Simulation summary

[r2SCAN+rVV10] beta-hafnium nitride bromide [R3̄m], two-dimensional structure, layer number N = 1: ionization potential (IP) = 6.56 eV
[DFT (PBE)] TaW [Pm-3m], neutral Ta-on-W antisite, 32-atom cell: density of electronic states g(E) within roughly 0.4 eV on either side of the Fermi level = 0.762 states/eV per atom
[r2SCANh] HfSnO₄ [Cmmm], antimony dopant on a tin site, +3% (001) epitaxial strain ({001} in tetragonal indexing), dopant fraction 1/4: calculated width of the largest electronic gap close to E_F = 2.283 eV, calculated energy gap between occupied and unoccupied states = 0.000 eV
[DFT (PBEsol)] V₆BiSb₃ [R3m]: density of electronic states g(E) within roughly 0.4 eV on either side of the Fermi level = 0.869 states/eV per atom
[DFT (r2SCAN)] ThCoGa₄ [Cmcm], (1 1 0)-oriented surface, slab thickness = 8.0 Å: surface formation energy = 1.41 J/m2
[LAK] Hf₂CN [R3̄m], zirconium dopant on a hafnium site (next to 3 C and 3 N), 25% Zr doping: density of electronic states g(E) within roughly 0.4 eV on either side of the Fermi level = 0.218 states/eV per atom
[DFT (PBEsol)] TiGeSi [C2/c], (010) surface, 16.7 Å film: mean nearest-neighbour (NN) spacing = 2.552 Å, slab thickness between the outermost nuclei = 15.84 Å, min. internuclear distance = 2.516 Å
[DFT-LDA] TiSn₂S₃Se₃ [P3m1], neutral selenium on the sulfur site (site 2 of 3), relative to the pure elements, supercell of 36 atoms (remark: doubtful: it includes the strain energy of another functional's geometry): defect formation energy = 0.26 eV
[DFT (PBE)] Mg2CdZnO4 [P4mm], (110) surface, 8.9 Å film: mean nearest-neighbour (NN) spacing = 2.100 Å, slab thickness between the outermost nuclei = 7.196 Å, min. internuclear distance = 2.007 Å
[DFT (PBE)] CsCl-type CoFe, (1 1 0)-oriented surface, slab thickness = 8.0 Å: surface formation energy = 2.32 J/m2
[DFT (PBE)] Ba₂TiSnO₆ [Fm3̄m], neutral missing barium atom, 30-atom simulation cell (remark: doubtful: the moment doesn't fit the electron count, so bands are partly filled on this k-mesh): net spin magnetization integrated over the cell = 1.897 μ_B, max. atomic spin moment m_s = 0.164 μ_B
[PBE+D3(BJ)] MgPb [Pmma], (100) surface, 10.7 Å film: vacuum work function = 3.81 eV
[WC] Cd₃Hg₃Se₂Te₄ [P1], silver dopant on a mercury site (site 1 of 3), site fraction 1/6 (remark: doubtful: it includes the strain energy of another functional's geometry): ΔE_sub = 0.80 eV
[PBE+D3] orthorhombic SiS2 [Ibam], As substituting for S, 1 in 24: net spin magnetization integrated over the cell = 1 μ_B, max. atomic spin moment m_s = 0.669 μ_B
[DFT (PBE)] CoAgAs4 [P21/c]: length of lattice vector a = 6.041 Å, cell length b = 5.995 Å, c lattice constant = 5.987 Å
[PET-MAD-S 1.6 (machine-learned potential)] HfTi₂N₃ [I4/mmm], molybdenum dopant on a hafnium site, site fraction 1/5: ΔE_sub = 2.99 eV
[DFT (PBE)] PdTa₂S₆, two-dimensional structure: mean nearest-neighbour (NN) spacing = 2.420 Å, height difference Δz between the highest and lowest atoms = 3.660 Å, length of lattice vector a = 3.289 Å, cell length b = 18.33 Å, average distance between Ta and its 7 nearest neighbours = 2.516 Å
[TPSS] Hf4ZrC5 [R-3m] (remark: doubtful: it includes the strain energy of another functional's geometry): formation energy from the elements = -1.11 eV per atom
[DFT (PBEsol)] Pt₂NiCu₉ [P4/mmm], gold dopant on a copper site (site 4 of 4), 11.1% Au doping: length of lattice vector a = 3.688 Å, c lattice constant = 10.96 Å, mean distance between the dopant and its 12 nearest neighbours = 2.605 Å, volumetric strain based on volume per atom = 4.015 %
[rev-vdW-DF2] GeSb2Se4 [R3m], sheet, 2 layers (remark: doubtful): vacuum work function = 5.80 eV
[DFT (PBEsol)] silicon carbide [P3m1], (112̄0)-oriented surface, slab thickness = 6.2 Å: vacuum work function = 4.94 eV; vs observed: SiC (phase not stated): work function 3.5 eV (thermionic emission)
[DFT (PBEsol)] lithium thioindate [R3m], (112̄0)-oriented surface, slab thickness = 3.8 Å: surface formation energy = 0.26 J/m2
[PBE0+D4] CdZn₆O₇ [C2/m], nitrogen dopant on an oxygen site (site 1 of 4), 7.14% N doping (remark: doubtful: the k-mesh, or the interpolation on it, may be too coarse): calculated width of the largest electronic gap close to E_F = 1.272 eV, calculated energy gap between occupied and unoccupied states = 1.272 eV, net spin magnetization integrated over the cell = 1 μ_B, max. atomic spin moment m_s = 0.502 μ_B
[DFT-LDA] B₂NP [R3m], (112̄0)-oriented surface, slab thickness = 5.8 Å: ionization potential (IP) = 5.57 eV
[revPBE] CdSn₃O₄, two-dimensional structure (remark: doubtful: the average over energy may be far from the value at the Fermi level itself, and can even change the other way): density of electronic states g(E) within roughly 0.4 eV on either side of the Fermi level = 0.003 states/eV per atom
[r2SCAN+D3(BJ)-ATM] TiPBr [P3m1], two-dimensional structure, 2-layer stack (remark: doubtful): E_vac − E_CBM = 4.14 eV
[DFT (r2SCAN)] ScRu, (110) slab, approx. thickness 9 Å, Al instead of the outermost Sc: density of electronic states g(E) within roughly 0.2 eV on either side of the Fermi level = 0.934 states/eV per atom
[DFT-LDA] GaAlP₂ [P3m1], (112̄0)-oriented surface, slab thickness = 7.7 Å (remark: doubtful: it includes the strain energy of another functional's geometry): surface formation energy = 0.98 J/m2
[GFN1-xTB (tight binding)] Si₇C [Cm]: volume = 19.5 Å³/atom
[HSE06@PBE] K₅Cl₃Br₂ [C2/m], sulfur dopant on a chlorine site (site 2 of 2), 11.1% S doping: calculated width of the largest electronic gap close to E_F = 2.778 eV, calculated energy gap between occupied and unoccupied states = 1.960 eV, net spin magnetization integrated over the cell = 1 μ_B, max. atomic spin moment m_s = 0.440 μ_B
[PET-OMAD-S (machine-learned potential)] InSn [C2/m] (remark: doubtful): volume = 26.0 Å³/atom
[DFT (PBEsol)] tetragonal strontium titanate [I4/mcm], (1 0 0)-oriented surface, slab thickness = 11.0 Å: calculated min. direct gap = 2.558 eV; vs observed: bulk SrTiO3 (perovskite, I4/mcm): band gap 3.26 eV (single crystal, 3 K, optical absorption)